Simulation summary

formula & space group & case & theory & remark & result & lab value \\
\hline
Rb₃MoO₃F₃ & R3, rhombohedral & - & MACE-MPA-0 (machine-learned potential) & - & lowest optical-branch frequency at the BZ center (negative for an imaginary mode) 55.15 cm^-1 & - \\
BeMgCd₂Te₄ & P4̄2m, tetragonal & under biaxial strain of +1.6% in the (001) plane, other dimensions fixed & r2SCAN & - & computed smallest valence-to-conduction band gap at the same k-point 1.906 eV & - \\
palmierite-type Ba₃P₂O₈ & - & [11̄00], [112̄0] shear strain component = +2.25% & PBEsol & without LO-TO splitting & highest Γ-point phonon frequency 1021 cm^-1 & unstrained Ba3P2O8 (R-3m): highest zone-centre phonon 1043 cm⁻¹ (powder, Raman) \\
La₃AuGa₂ & P4/mmm, tetragonal & - & r²SCAN+rVV10 & - & volume per atom 26.4 A^3/atom & - \\
ordered Mg₀.₆Zn₀.₄O & C2/m, monoclinic & under biaxial strain of +1.5% in the (010) plane, other dimensions fixed & HSE06 & - & average nearest-neighbor distance ⟨d_NN⟩ 2.127 Å; shortest bond length from Mg to its first coordination sphere 2.119 Å; largest Mg–ligand distance in the first coordination shell 2.149 Å & - \\
TiAg₅ & P4/mmm, tetragonal & fixed ZrAg₅ cell & HSE06 & - & computed E_g 0.00 eV & - \\
SrCuAs & P6₃/mmc, hexagonal & - & PBEsol & - & density of electronic states g(E) within roughly 0.2 eV on either side of the Fermi level 0.106 states/eV per atom; VRH shear modulus G 44.99 GPa; E_VRH 109.7 GPa; single-crystal elastic constant C11 152.8 GPa; single-crystal elastic constant C12 38.74 GPa; single-crystal elastic constant C13 34.12 GPa & - \\
YInP₂O₈ & I4̄m2, tetragonal & - & HSE06 & doubtful: it includes the strain energy of another functional's geometry & enthalpy of mixing ΔH_mix from the I41/amd end members YPO₄ and InPO₄ 8.195 meV atom⁻¹ & - \\
WC-type ruthenium monoboride & - & -1% equibiaxial strain in (101̄0) & SCAN & - & density of electronic states g(E) within roughly 0.2 eV on either side of the Fermi level 0.244 states/eV per atom; mean Fermi velocity ⟨v_F⟩ 7.349 10⁵ m/s; E_strained − E_unstrained 4.820 meV atom⁻¹; mean biaxial stress (tension positive) -7.837 GPa & - \\
MgInAlO4 & R3m & - & PET-MAD-S 1.6+D3(BJ) (machine-learned potential) & - & bulk modulus K 175 GPa & - \\
AlRhF₆ & R3̄, rhombohedral & - & PBEsol & - & m_e* 4.60 m_0 & - \\
Y₁₀CuAu & I4/mmm, tetragonal & - & r2SCAN & doubtful: two programs disagree under PBEsol & cell length c 28.56 Å & - \\
ordered KCuSe₀.₂₅S₀.₇₅ & Imm2, orthorhombic & +1.2% equibiaxial strain in (010) & HSE06 & without LO-TO splitting & highest Γ-point phonon frequency 283 cm^-1 & - \\
Zr₃MoC₂N₂ & P6̄m2, hexagonal & - & r2SCAN & - & electron-phonon resistivity at 300 K 49.6 uOhm cm & - \\
PtCoSi & F-43m & on the lattice of PtPdSi & HSE06 & - & density of electronic states g(E) within roughly 0.2 eV on either side of the Fermi level 0.405 states/eV per atom; spin polarization P close to the Fermi level -17.91 %; maximum spin magnetic moment on a single atom 1.738 Bohr magnetons & - \\
BaCF & C2/m, monoclinic & - & r²SCAN+D3(BJ)-ATM & - & static ε_r 8.2 & - \\
Au₂InSn & Pm, monoclinic & - & HSE06 & - & computed E_g 0.00 eV & - \\
Zr₂TiAuN & P4/mmm, tetragonal & - & PBEsol & - & ΔE_f -1.10 eV/atom & - \\
GaBP₂ & P4̄m2, tetragonal & under uniaxial strain of +1% in the [001] direction, other dimensions fixed & r2SCAN & - & average nearest-neighbor distance ⟨d_NN⟩ 2.120 Å; shortest bond length from Ga to its first coordination sphere 2.302 Å; largest Ga–ligand distance in the first coordination shell 2.302 Å & - \\
HfSeTe & P3m1, trigonal & - & mBEEF & - & density of electronic states g(E) within roughly 0.2 eV on either side of the Fermi level 0.186 states/eV per atom & - \\
Ti₁₀CdIn & C2/m, monoclinic & - & LDA & - & volume per atom 16.5 A^3/atom & - \\
Li₂LaBiTe₄ & P2/m, monoclinic & - & r2SCAN & without LO-TO splitting & highest Γ-point phonon frequency 196 cm^-1 & - \\
In₇N₂P₅ & R3m, rhombohedral & - & SevenNet-l3i5 (machine-learned potential) & - & ΔE_f -0.02 eV/atom & - \\
BaAg₂InSn & Imm2, orthorhombic & - & PBEsol & - & volume per atom 26.2 A^3/atom & - \\